Simulation summary

## α-MnAs [P63/mmc]
PBE results
net magnetic moment: 1.4 μB/atom
expt.: saturation moment per atom = 1.7 μB (NiAs type, 0 K)

## cubic potassium manganese fluoride
optB88-vdW results
remark: in its own antiferromagnetic order
net magnetic moment: 0.0 μB/atom

## Co2Al5 [P63/mmc]
optB86b-vdW results
net magnetic moment: 0.0 μB/atom

## europium hexaboride (EuB6) [Pm-3m]
RPBE results
net magnetic moment: 1.0 μB/atom
expt.: net moment = 1 μB/atom

## inverse spinel magnesium ferrite [Imma]
optB86b-vdW results
net magnetic moment: 0.0 μB/atom
expt.: MgFe2O4 (alloy, Fd-3m): saturation moment per atom = 0.1765 μB (91% dense, 10 K, M-H loops to 90 kOe)

## cubic ferroferric oxide
rev-vdW-DF2 results
net magnetic moment: 0.6 μB/atom
expt.: saturation moment per atom = 0.586 μB (approximate)

## Y-124 (Y-124)
r²SCAN+D4 results
remark: in its own antiferromagnetic order
net magnetic moment: 0.0 μB/atom

## NaV2O5 [Pmmn]
PBEsol results
remark: in its own antiferromagnetic order
net magnetic moment: 0.0 μB/atom

## CsCl-type ruthenium aluminide
LAK results
net magnetic moment: 0.0 μB/atom

## L12 TaRh3
vdW-DF3-opt2 results
net magnetic moment: 0.0 μB/atom

## spinel trinickel tetrasulfide
r²SCANh results
net magnetic moment: 0.0 μB/atom

## ferberite (FeWO4) [P2/c]
revPBE+D3 results
remark: D3 may have made this false; in its own antiferromagnetic order
net magnetic moment: 0.0 μB/atom

## hexavanadium tridecaoxide (V6O13) [C2/m]
HSEsol results
net magnetic moment: 0.2 μB/atom

## CsGdCdSe3 [Cmcm]
PBEsol results
remark: in its own antiferromagnetic order
net magnetic moment: 0.0 μB/atom

## 9R-BaRuO3 [R-3m]
PBEsol results
net magnetic moment: 0.0 μB/atom
expt.: BaRuO3 (3C cubic perovskite, Pm-3m): saturation moment per atom = 0.16 μB

## Magnéli phase tetravanadium heptoxide
LDA results
net magnetic moment: 0.1 μB/atom